PBEsol predicts that Ru₃CaB₂ (space group P6/mmm, No. 191) has a computed band gap of 0.00 eV.
r²SCAN predicts that Al₂₀Ti₂Sr (space group Fd-3m, No. 227) has a computed band gap of 0.00 eV.
PBEsol predicts that AuBaSi (space group P2₁3, No. 198) has a computed band gap of 0.00 eV.
As measured, Li3PO4 (Pnma) has an optical gap of 8.37 eV (single crystal, 78 K, optical absorption edge at K = 100 cm-1). DD-r2SCANH predicts that beta-Li₃PO₄ (space group Pmn2₁, No. 31) has a computed band gap of 10.64 eV.
r2SCAN+rVV10 gives ThLa₂C₂ (space group P-3m1, No. 164) a computed band gap of 0.00 eV.
r²SCAN gives CoReTiSi (space group F-43m, No. 216) a computed band gap of 0.14 eV.
PBE predicts that Li2PtAl (space group F-43m) has a computed band gap of 0.00 eV.
In experiments on Mo6MgS8 (R-3), the band gap is 0 eV (Chevrel, a metal, no gap). r²SCAN predicts that Chevrel phase Mo₆MgS₈ has a computed band gap of 0.00 eV.
r²SCAN predicts that YK₃Si₂O₇ (space group P6₃/mmc, No. 194) has a computed band gap of 4.17 eV.
Experimentally, FeNbO4 (phase not stated) has a band gap of 2.05 eV (indirect, photoelectrolysis quantum efficiency). r2SCAN+U predicts that FeNbO4 (space group C2/m) has a computed band gap of 2.71 eV.
GW (G0W0@r2SCAN) predicts that AlLiCs₂Cl₆ (space group P-3m1, No. 164) (start: r²SCAN) has a computed band gap of 8.10 eV.
r2SCAN+rVV10 predicts that NaSrRhSi (space group P4/nmm) has a computed band gap of 0.00 eV.
evGW0 gives SrMo2O5(SeO3)2 (space group P-1) a computed band gap of 4.94 eV.
HSE06 gives Lu₃La₃Se₇S₂ (space group P2₁/m, No. 11) a computed band gap of 2.20 eV.
r²SCAN gives Ni₃Nb (space group Pmmn, No. 59) a computed band gap of 0.00 eV.
r²SCAN gives In₇Rh₃ (space group Im-3m, No. 229) a computed band gap of 0.00 eV.